Calculated properties

VS2 (vanadium disulfide), two-dimensional crystal by PBE+D3(BJ) → work function Φ 5.89 eV
In2AlGaO6 in R3 by PBE → computed E_gap 1.94 eV
1T-tin(IV) selenide in #164 by PBE+D3(BJ) → unit-cell edge length a 3.840 angstrom, unit cell dimension c 6.006 angstrom, volumetric mass density 5.989 g/cm³, average nearest-neighbor distance 2.730 angstrom, mean separation ⟨d⟩ between tin and its 6 closest neighbors 2.730 angstrom [measured: a = 3.799 Å (CdI2 type (C6)), density = 6.01 g/cm³ (trigonal)]
TiSiO4 (titanium orthosilicate) in #65 by PBE → computed E_gap 1.12 eV
AlGaAs2 in P3m1, 4 + 4 superlattice by SevenNet-0+D3(BJ) (machine-learned potential) → average volume per atom 22.9 A^3/atom
WSeTe, two-dimensional crystal, two layers, turned 180°, Te over Se by PBE+D3(BJ) (remark: doubtful) → E_vac − E_CBM 4.43 eV
copper scandium gallium oxide Cu2ScGaO4 in #164, 1 + 1 superlattice by PBEsol → Θ_D (elastic) 449.2 K
Bi2Se2Te, two-dimensional crystal, two layers, turned 180°, Se over Se by HSE06@PBE → computed E_gap 1.47 eV
HfSe2, sheet, two layers, parallel, Se over Se by LDA → E_vac − E_CBM 5.34 eV
CuPt-type Ga2AsSb by LDA → formation enthalpy -0.18 eV atom⁻¹
Th2N2BrCl in #99, 1 + 1 superlattice by r²SCAN+SOC → average volume per atom 20.6 A^3/atom
tantalum niobium vanadium carbide Ta2NbVC4 in #187, 1 + 1 superlattice by PBE → volumetric mass density 10.35 g/cm³, average nearest-neighbor distance 2.225 angstrom, unit-cell edge length a 3.015 angstrom, unit cell dimension c 11.29 angstrom, mean separation ⟨d⟩ between niobium and its 6 closest neighbors 2.267 angstrom, mean separation ⟨d⟩ between vanadium and its 6 closest neighbors 2.169 angstrom
Sn2SeS3 in #5 by GLLB-SC → hole effective mass m_h* harmonically averaged over directions 0.731 m_e
Ti2Mo2CN in #44 by r2SCAN → density of electronic states g(E) within roughly 0.4 eV on either side of the Fermi level 0.681 states/eV per atom
cubic perovskite caesium cadmium bromide in #221 by PBEsol → average volume per atom 33.0 A^3/atom [measured: volume = 30.28 Å³/atom (diffraction)]
KTlTeCl6 in F-43m, 1 + 1 superlattice by r2SCAN → formation enthalpy -1.20 eV atom⁻¹
FeI2 (ferrous iodide), two-dimensional crystal, two layers, parallel, I over I by rev-vdW-DF2 → total magnetic moment per atom 1.33 μB/atom
MoWAl2N4 in P3m1, 2 + 2 superlattice by PBEsol → computed E_gap 0.00 eV
cadmium magnesium zinc nitride Cd4MgZnN4 in #123, 1 + 1 superlattice by PBEsol → density of electronic states g(E) within roughly 0.4 eV on either side of the Fermi level 0.179 states/eV per atom
TaNbSe2Te2 in #156 by rev-vdW-DF2 → formation enthalpy -0.60 eV atom⁻¹
BaSrPt2As2 in P-6m2, 4 + 4 superlattice by PBE (remark: doubtful: it includes the strain energy of another functional's geometry) → formation enthalpy -0.93 eV atom⁻¹
WMoSeSTe2 in #156, 1 + 1 superlattice by PBE+D3(BJ) → average volume per atom 21.1 A^3/atom
zirconium palladium platinum silicide Zr2PdPtSi4 in #6, 1 + 1 superlattice by PBEsol → computed E_gap 0.00 eV
Sn2TeS3 in #5 by r2SCAN → formation enthalpy -0.34 eV atom⁻¹
In2GaAlSb2As2 in Pm, 1 + 1 superlattice by PET-OMat-S (machine-learned potential) → bulk elastic modulus 46 GPa
MnS2 (manganese disulfide), two-dimensional crystal by HSEsol (remark: not the ground state) → highest spin magnetic moment among all atomic sites 3.181 μ_B
gallium scandium arsenide GaScAs2 in #160 by PET-OMAD-S+D3(BJ) (machine-learned potential) → elastic stiffness coefficient c11 83.70 GPa, elastic stiffness coefficient c12 46.17 GPa, elastic stiffness coefficient c13 49.25 GPa, elastic stiffness coefficient c33 125.7 GPa, elastic stiffness coefficient c44 -8.98 GPa, ω_max(Γ) of the simulation cell 287.4 cm^-1
InBAl2Sb2AsP in Pm, 2 + 2 superlattice by PW91 → computed E_gap 0.00 eV
magnesium cadmium zinc oxide MgCdZn2O4 in #156, 1 + 1 superlattice by PBE+D3 (remark: doubtful: it includes the strain energy of another functional's geometry) → formation enthalpy -1.61 eV atom⁻¹
hafnium titanium nitride HfTiN in #31 by PET-MAD-S 1.6 (machine-learned potential) → VRH shear modulus G 113.4 GPa, polycrystalline Young's modulus (Hill) 282.3 GPa, ω_max(Γ) of the simulation cell 573.6 cm^-1
mercury zinc telluride HgZnTe2 in #156 by PBE (remark: doubtful: it includes the strain energy of another functional's geometry) → formation enthalpy -0.29 eV atom⁻¹
Zn4S3Se in Cm by LDA → computed E_gap 1.55 eV